Calculated properties

When PbBr2 (Pnma) is measured, the optical gap is 3.93 eV (8 K, two-photon excitation spectroscopy). With DD-RSH-CAM, we obtain for orthorhombic lead(II) bromide a calculated E<sub>g</sub> of 4.58 eV. Calculations on CsMnCl3 (Pm-3m) with DFT-LDA yield a magnetic moment of 0.00 μB per atom. Calculations on Li₂LaRuO₆ (No. 225) with DFT (PBEsol) yield a min. optical phonon freq. at Γ (imag. as negative) of -206.4 cm^-1. Measurements on C8H7BrO2Ru (P-1) find a = 6.108, b = 6.854, c = 11.658 Å (single crystal, 150 K, single-crystal X-ray diffraction, on the paper's own axes). With r2SCAN+D3(BJ), we obtain for C<sub>8</sub>H<sub>7</sub>BrO<sub>2</sub>Ru (P-1, triclinic) (at 4 GPa) a unit-cell edge length a of 6.143 Å, a unit-cell parameter b of 7.072 Å, a length of lattice vector c of 9.023 Å, a crystal density of 2.843 g/cm^3, a mean nearest-neighbour distance of 1.227 Å and a shortest H–neighbor distance in the first coordination shell of 1.072 Å.